Simulation summary

According to PBEsol, elemental ruthenium (No. 225) has a maximum zone-centre vibrational frequency of the computational cell of 154.4 1/cm, a ν<sub>H</sub> of 0.250, a polycrystalline longitudinal elastic wave velocity v<sub>l</sub> of 7.005 km s⁻¹, a polycrystalline transverse sound velocity of 4.043 km s⁻¹ and a θ<sub>D</sub> from elastic constants of 563.1 K. When Ru (P63/mmc) is measured, the longitudinal speed of sound is 6.53 km/s, the transverse speed of sound is 3.93 km/s (single crystal, 295 K) and the Debye temperature is 600 K (0 K). When Ru (hcp, P63/mmc) is measured, the Poisson's ratio is 0.251.